Calculated properties

According to r²SCAN+rVV10, NbThGe2(012) surface (space group Pnma, orthorhombic) has a WF of 3.84 eV. According to DFT (r2SCAN), Hf4UN5(10-11) surface (space group R-3m, rhombohedral) has a WF of 3.48 eV. At the DFT (r2SCAN) level, Al4MnGd(211) surface (space group Pmma, orthorhombic) shows a WF of 4.06 eV. According to DFT (r2SCAN), Ni2MgY2(111) surface (space group P4/mbm, tetragonal) (no spin) has a WF of 3.37 eV. According to DFT (r2SCAN), hcp zirconium(0001) surface has a WF of 4.24 eV. Experimentally, Zr (α, P63/mmc) has a work function of 4.05 eV. At the r²SCAN+rVV10 level, Bi3Te2S2(0001) surface (space group R-3m, rhombohedral) shows a WF of 4.26 eV. According to DFT (r2SCAN), the (021) surface of Ti3TaN2 (space group P21/m) has a WF of 3.19 eV. According to DFT (r2SCAN), the (111) surface of L12 TiPt3 (space group Pm-3m) has a WF of 5.25 eV. Measurements on it find a work function of 5.02 eV (single crystal, (111) face, ultraviolet photoelectron spectroscopy). At the DFT (r2SCAN) level, L10 platinum manganese(102) surface shows a WF of 4.11 eV. According to DFT (r2SCAN), MnSiB(011) surface (space group P21/m, monoclinic) has a WF of 4.91 eV. At the DFT (r2SCAN) level, SnGaSr2N(001) surface (space group P21/m, monoclinic) shows a WF of 2.48 eV. At the DFT (r2SCAN) level, Al4Co3(01-15) surface (space group R-3m, rhombohedral) shows a WF of 4.48 eV.